## wurtzite ZnTe, biaxially strained by +1% in the (0001) plane
Stillinger-Weber (force field) results
volume per atom: 29 Å³ per atom
experimental value: unstrained ZnTe (P63mc): volume 27.59 Å³/atom (diffraction)

## cubic SrSnO3
rigid-ion Morse (force field) results
lowest zone-centre optic mode frequency (negative when imaginary): 114.3 cm^-1

## manganese nickel gallium oxide MnNiGaO4 [Imma]
PBE+U results
a-axis lattice constant: 5.930 Å
b-axis lattice constant: 6.020 Å
lattice constant c: 8.574 Å

## calcium copper bismuth oxide Ca2CuBiO4 [P4/mmm]
r2SCAN+D3(BJ) results
density of states N(E) averaged over approximately EF ± 0.2 eV: 0.197 states/eV per atom

## Ge2SnN4 [Pm]
DFT-PBE results
CBM effective mass: 0.19 m0

## tantalum tungsten selenide TaWSe4 [P-6m2]
rVV10 results
volume per atom: 22 Å³ per atom

## vanadium cobalt phosphide V2Co6P3 [Pmmn]
DFT-PBE results
volume per atom: 11 Å³ per atom

## Ta-Mo compound TaMo2 [Fmmm]
DFT-PBEsol results
density of states N(E) averaged over approximately EF ± 0.2 eV: 0.502 states/eV per atom
mean carrier speed at the Fermi energy: 7.811 10⁵ m/s